First-principles data

We ran PBE+D3(BJ) on GaSb3Se3Te3 (space group Cm) and found that its theoretical density is 5.884 g cm⁻³, its avg. NN distance rNN is 2.658 Å, its lattice parameter a is 14.77 Å, its cell length b is 4.041 Å, its unit cell dimension c is 9.994 Å and its conventional unit cell angle β is 93.78 deg. When CrCo3Ge2O8 (space group Imma) is calculated with PBE+U, the E_form is -1.72 eV/atom. We ran r2SCAN+rVV10 on Ga3PSb2 (space group I4/mmm) (at the lattice parameters of In3PSb2) and found that its DOS near EF (about ±0.2 eV) is 0.571 states/eV per atom. We ran WC on Pb2TiTaO6 (space group P4/mmm) and found that its DOS near EF (about ±0.2 eV) is 0.290 states/eV per atom. When Al6Te7 (space group P21/m) (at the lattice parameters of Al6Se7) is calculated with GGA-PBEsol, the DOS near EF (about ±0.4 eV) is 0.227 states/eV per atom. When PbAl2HfO6 (space group R32) is calculated with GGA-PBEsol, the hole conductivity effective mass (directional harmonic mean) is 1.216 m_0. When half-Heusler TiCoSb (space group F-43m) (at 2 GPa) is calculated with rev-vdW-DF2, the mean atomic volume is 16.9 Å3/atom. We ran GGA-PBE on Li6SiWO8 (space group Pm) and found that its theoretical density is 3.635 g cm⁻³, its avg. NN distance rNN is 1.797 Å, its lattice parameter a is 5.013 Å, its cell length b is 6.357 Å, its unit cell dimension c is 5.470 Å and its conventional unit cell angle β is 90.06 deg. We ran rev-vdW-DF2 on HfTi2N3 (space group Immm) and found that its calculated band gap is 0.00 eV. When Ca3Ga (space group Fm-3m) is calculated with r²SCAN, the mean atomic volume is 30.3 Å3/atom. We ran BLYP on CuCr4VS8 (space group F-43m) (remark: not the ground state) and found that its net magnetization is 0.71 μ_B/atom. When Fe2Co3Ni3 (space group Pmc21) (under +5.4% shear between [001] and [010]) is calculated with GGA-PBEsol, the calculated band gap is 0.00 eV. When unstrained CoSbS (Pbca) is measured, the band gap is 0.69 eV (polycrystal, Arrhenius slope of the intrinsic resistivity above 700 K). When CoSbS (space group P213) ((001)-plane biaxial strain: -2.4%) is calculated with WC, the calculated minimum vertical band gap is 0.665 eV. We ran AM05 on Ni7Pd (space group Fm-3m) and found that its DOS near EF (about ±0.2 eV) is 1.656 states/eV per atom, its spin polarization near the Fermi level is -79.90 % and its largest local spin magnetic moment μ_spin is 0.708 μB. When Sr2NBr (space group R-3m) (on the lattice of Ba2NBr) is calculated with GGA-PBEsol (remark: without LO-TO splitting), the maximum zone-center phonon frequency (no LO-TO splitting) is 314 1/cm. When TiO (C2/m) is measured, the formation enthalpy is -542.6 kJ/mol (298 K, Kubaschewski thermochemical tables). We ran r²SCAN on α-TiO (space group C2/m) (remark: doubtful: it includes the strain energy of another functional's geometry) and found that its E_form is -2.75 eV/atom. We ran PET-OMat-S (machine-learned potential) on TiWRh2 (space group P4/mmm) and found that its B0 is 228 GPa. When SrCaW2S6 (space group P4/mmm) is calculated with GGA-PBEsol, the E_form is -0.89 eV/atom. When Ga2NP (space group P3m1) ((0001)-plane biaxial strain: -1%) is calculated with GGA-PBE, the DOS near EF (about ±0.2 eV) is 0.086 states/eV per atom, the ΔE vs. the undeformed cell is 2.198 meV/atom and the ⟨σ∥⟩ (tension positive) is -2.228 GPa. In experiments on Pt (Fm-3m), the shear modulus is 60.9 GPa (annealed), the Young's modulus is 169 GPa (resonance), the C11 is 347 GPa (cubic, single crystal, 298 K) and the C12 is 250.7 GPa (cubic, single crystal). We ran GGA-PBE on Pt (space group Fm-3m) and found that its DOS near EF (about ±0.2 eV) is 1.901 states/eV per atom, its mean Fermi speed is 4.050 10⁵ m/s, its Hill shear modulus is 56.12 GPa, its Hill Young's modulus EH is 156.4 GPa, its stiffness matrix element C11 is 302.5 GPa and its stiffness matrix element C12 is 216.5 GPa. When CoNi3GeSi3 (space group Pm) is calculated with r²SCAN, the E_form is -0.40 eV/atom. We ran PW91 on S2MoO9 (space group Cmmm) and found that its DOS near EF (about ±0.4 eV) is 0.299 states/eV per atom. When SrPd2Si2 (space group I4/mmm) is calculated with r²SCAN, the DOS near EF (about ±0.2 eV) is 0.542 states/eV per atom. When YNbCoAu (space group Amm2) (at 12 GPa) is calculated with GGA-PBEsol, the mean Fermi speed is 3.339 10⁵ m/s. We ran mBJ on CrTaO4 (space group I41md) and found that its net magnetization is 0.50 μ_B/atom. We ran LDA+U on Ba2Mn2OSe2F2 (space group I4/mmm) (antiferromagnetic order between adjacent (101) planes) and found that its net magnetization is 0.00 μ_B/atom. We ran LAK on FePtP (space group P-62m) and found that its net magnetization is 1.00 μ_B/atom. When Ca3Sr (space group Pm-3m) is calculated with optB88-vdW, the B0 is 15 GPa. We ran GGA-PBE on SnSiC2 (space group P3m1) and found that its CBM effective mass is 0.33 m_0. In the lab, Sc3InN (Pm-3m) shows a volume of 17.60 Å³/atom (diffraction). When antiperovskite Sc3InN (space group Pm-3m) is calculated with GGA-PBE, the mean atomic volume is 17.8 Å3/atom. When ZrCl4 (space group P2/c) is calculated with GGA-PBE, the calculated band gap is 3.55 eV. When ilmenite-type MgSnO3 (space group R-3) is calculated with MS2, the CBM effective mass is 0.29 m_0.